gallium telluride (GaTe) (R3m), two-dimensional crystal, 1 layer by rSCAN => CBM depth below vacuum 3.75 eV
Mg3H2Cl4(100) surface (I4/mmm), 3.6 Å film by PBEsol => CBM depth below vacuum 3.10 eV
chromium vanadium oxide (CrVO4) (I41md), (110) facet, 9.1 Å film by PBE => CBM depth below vacuum 5.99 eV
bismuth antimonide (BiSb) (R3m), (11-20) facet, 8.9 Å film by rSCAN => CBM depth below vacuum 4.29 eV
ordered In0.8Al0.2As(100) surface (I-4m2), 4.3 Å film by PBEsol => CBM depth below vacuum 3.70 eV
zinc-blende HfC(110) surface, 7.1 Å film by LDA => CBM depth below vacuum 3.37 eV
hafnium tungsten oxide (HfWO4) (P21), (100) facet, 9.8 Å film by HSE06 => CBM depth below vacuum 4.16 eV
ordered Sn0.5Ge0.5Bi2Te4 (Cm), two-dimensional crystal, 1 layer by PBE+D3 (remark: doubtful) => CBM depth below vacuum 4.74 eV
Hf2PS2Cl (Pm), two-dimensional crystal, 1 layer by HSE06@PBE (remark: doubtful) => CBM depth below vacuum 4.80 eV
hafnium tin sulfide (Hf2SnS6) (C2/m), two-dimensional crystal, 1 layer by rev-vdW-DF2 => CBM depth below vacuum 5.66 eV
gallium phosphide (GaP), (110) facet, 5.8 Å film by PBEsol => CBM depth below vacuum 5.09 eV [expt.: electron affinity 3.74 eV ((110) face, photoemission ionisation energy less the band gap)]
HfSnS4 (Pc), (010) surface, 6.3 Å film by AM05 => CBM depth below vacuum 5.28 eV